First-principles data

Task: estimate the r²SCAN result for Sc2S3 (Fddd) (no spin).
Answer: rigidity modulus 42 GPa and Young modulus 102 GPa

Q: What does r²SCAN+rVV10 give for tetragonal Bi2ZnO6 (P4_2/mnm, No. 136)?
A: The magnetization M is 0.0 μB/atom.

Task: estimate the PBEsol+DMFT at 600 K result for trigonal Cs3V2Cl9 (P-3m1, No. 164) (double counting: following, kelvin: 600).
Answer: share of the density of states projected onto magnetic ions at the poorer edge of that gap 81 %

Task: estimate the r²SCAN result for orthorhombic Ba5SrO2(CO4)2 (Pmc2_1, No. 26).
Answer: volume 16 Å3/atom

Q: What does HSE06 give for BiTeCl (P63mc)?
A: The calculated E_g^dir is 1.84 eV.
Experimentally, it has a band gap of 0.77 eV (an absorption edge that doping may raise slightly, at 5 K, by infrared transmission, on thin flakes).

Q: What does r²SCAN give for hexagonal ScRh3B2 (P6/mmm, No. 191)?
A: The volume is 13 Å3/atom.

Q: What does r²SCAN give for monoclinic NaHfI5 (C2, No. 5)?
A: The magnetization M is 0.0 μB/atom.

Q: What does r²SCAN give for orthorhombic RhPtGe (Pnma, No. 62)?
A: The volume is 15 Å3/atom.

Q: What does HSE06 give for trigonal TlAg2AuS2 (P-31m, No. 162)?
A: The calculated E_g^dir is 2.11 eV, the theoretical density is 6.44 g/cm^3 and the energy relative to competing phases is 32 meV/atom.

Task: estimate the r²SCAN result for orthorhombic Li2MgGeO4 (C222_1, No. 20).
Answer: formation energy from the elements -2.3 eV/atom

Task: estimate the r²SCAN+U result for monoclinic Co2MnFe2HfO8 (C2/m, No. 12).
Answer: magnetization M 0.6 μB/atom

Q: What does r²SCAN+rVV10 give for NaCuS (P63/mmc)?
A: The formation energy from the elements is -0.8 eV/atom.